{"compound": "Ba2 Hg3 O7 Sr2", "space_group": "R-3m, No. 166", "method": "r²SCAN", "bulk modulus [GPa]": 61}
{"compound": "antiperovskite Ti3InC", "space_group": "Pm-3m", "method": "r²SCAN", "bulk modulus [GPa]": 157}
{"compound": "BiFeO₃ (bismuth iron oxide)", "space_group": "P31c, No. 159", "method": "r2SCAN+U", "bulk modulus [GPa]": 84, "experiment": "BiFeO3 (R3c): bulk modulus = 100 GPa (powder, synchrotron XRD in a diamond anvil cell at room temperature)"}
{"compound": "NdCr2B6", "space_group": "Immm", "method": "GGA-PBE", "bulk modulus [GPa]": 232}
{"compound": "Ba2 K2 O12 W3", "space_group": "P1, No. 1", "method": "r²SCAN", "bulk modulus [GPa]": 26}
{"compound": "Mg3 Pt1", "space_group": "P6₃/mmc, No. 194", "method": "r²SCAN", "bulk modulus [GPa]": 77}
{"compound": "Cu2FeS6", "space_group": "Pnnm", "method": "GGA-PBE", "bulk modulus [GPa]": 91}
{"compound": "TiFeH2", "space_group": "Cmmm", "system": "no spin", "method": "r²SCAN", "bulk modulus [GPa]": 209}
{"compound": "ZrTaCoB6", "space_group": "Pmma", "method": "r²SCAN", "bulk modulus [GPa]": 280}
{"compound": "Rh2Cu", "space_group": "P-3m1", "method": "GGA-PBE", "bulk modulus [GPa]": 211}
{"compound": "cubic zirconium(IV) molybdate", "space_group": "P2₁3, No. 198", "method": "r2SCAN+U", "bulk modulus [GPa]": 88, "experiment": "ZrMo2O8 (α, P-31c): bulk modulus = 17 GPa"}
{"compound": "LuNiPb", "space_group": "P-62m", "method": "r²SCAN", "bulk modulus [GPa]": 98}
{"compound": "CuCrS₂ (copper chromium disulfide)", "space_group": "R3m, No. 160", "method": "r²SCAN", "bulk modulus [GPa]": 101}
{"compound": "NaCl-type lithium bromide", "method": "r²SCAN", "bulk modulus [GPa]": 28, "experiment": "bulk modulus = 26.3 GPa (4.2 K)"}
{"compound": "aragonite-type samarium orthoborate", "method": "GGA-PBE", "bulk modulus [GPa]": 114}
{"compound": "Cs3 O18 Sb5 Zn4", "space_group": "R32, No. 155", "method": "r2SCAN+rVV10", "bulk modulus [GPa]": 58}
{"compound": "B3 beryllium monosulfide", "method": "r²SCAN", "bulk modulus [GPa]": 97, "experiment": "bulk modulus = 105 GPa"}
{"compound": "Cs1 F6 Ni1 V1", "space_group": "Imma, No. 74", "method": "r2SCAN+U", "bulk modulus [GPa]": 59}
{"compound": "Sr3MnTe4", "space_group": "R-3m", "method": "r2SCAN+rVV10", "bulk modulus [GPa]": 41}
{"compound": "gamma-Fe₂WO₆", "method": "r²SCAN", "bulk modulus [GPa]": 199}
{"compound": "Y2NiPt", "space_group": "Amm2", "method": "r²SCAN", "bulk modulus [GPa]": 95}
{"compound": "Sr3Ni4Pt2Zn6", "space_group": "I4/mmm", "method": "r2SCAN+rVV10", "bulk modulus [GPa]": 88}
{"compound": "1144-type CsSrFe₄As₄", "method": "r²SCAN", "bulk modulus [GPa]": 44}
{"compound": "Au3 Bi2 Cs1 K2", "space_group": "C2/m, No. 12", "method": "r2SCAN+rVV10", "bulk modulus [GPa]": 18}